Computed values

[PET-OMAD-S (machine-learned potential)] CdPb2S2Se (P-3m1): Voigt–Reuss–Hill shear modulus = 22.87 GPa, E_VRH = 60.79 GPa, C11 = 82.98 GPa, C12 = 45.97 GPa, C13 = 47.29 GPa, C33 = 87.03 GPa
[r²SCAN] Pd3Pb (Pm-3m): E_form = -0.32 eV per atom [observed: formation enthalpy -118 kJ/mol (give or take 0.032, by direct synthesis calorimetry)]
[r²SCAN] SnSiO4 (I-4), -1.2% uniaxial strain along [001]: electron band mass = 0.59 mₑ
[PET-OMat-S (machine-learned potential)] TaRuRhCu (P4mm) (remark: without LO-TO splitting): highest phonon wavenumber at q = 0 (without LO–TO splitting) = 212 cm⁻¹
[PET-OMat-S (machine-learned potential)] VAlC2 (R-3m): E_form = -0.02 eV per atom
[LDA] PtMg (P-6m2), on the lattice of LiPt: density of states within about 0.2 eV of the Fermi energy = 0.446 states/eV per atom, average Fermi velocity = 8.223 10⁵ m/s
[PBEsol] wurtzite ZnS (P63mc), +3% biaxial strain in the (0001) plane (remark: doubtful): κph(300 K) perpendicular to the c axis = 28.89 W m⁻¹ K⁻¹, isotopically pure lattice thermal conductivity κ_pure at 300 K, averaged over x, y and z = 30.88 W m⁻¹ K⁻¹ [observed: unstrained ZnS (wurtzite, P63mc): thermal conductivity 27 W/(m K) (in the basal plane)]
[r2SCAN+D3(BJ)] ordered Cd0.75Zn0.25S (P-4m2): directionally averaged hole effective mass (harmonic mean) = 0.364 mₑ
[MS2] rocksalt CdS (Fm-3m): theoretical band-gap energy = 0.66 eV [observed: CdS (wurtzite, zincblende): band gap 2.42 eV (300 K, direct)]
[PBEsol] alpha-Ti, -1.2% biaxial strain in the (0001) plane: density of states within about 0.2 eV of the Fermi energy = 1.059 states/eV per atom, average Fermi velocity = 2.586 10⁵ m/s, intraband plasma frequency ωp (isotropic average) = 3.892 eV, ωp (basal plane) = 3.802 eV, c-axis Drude plasma frequency = 4.064 eV, directionally averaged resistivity–mean free path product = 11.50 10⁻¹⁶ Ω m² [observed: unstrained Ti (P63/mmc): plasma energy 2.52 eV (Drude fit by eye to infrared optical constants)]
[PBEsol] WCaO4 (I4_1/a): ρ = 6.204 g/cm3, mean nearest-neighbour distance = 1.905 Å, lattice constant a = 5.234 Å, lattice parameter c = 11.25 Å, mean W-site bond distance (CN = 4) = 1.802 Å [observed: density 6.1 g/cm³ (scheelite, single crystal), a = 5.243, c = 11.376 Å (scheelite, single crystal, single-crystal X-ray diffraction)]
[PET-OMAD-S (machine-learned potential)] AlGa2InAs4 (P-42m): C44 = 43.18 GPa, polycrystalline Poisson's ratio ν (Hill average) = 0.274, theoretical Vickers hardness (Hv, empirical model) = 4.874 GPa, polycrystalline longitudinal elastic wave velocity vl = 4.552 km s⁻¹, transverse elastic wave velocity in the polycrystal = 2.540 km s⁻¹, θD from elastic constants = 291.5 K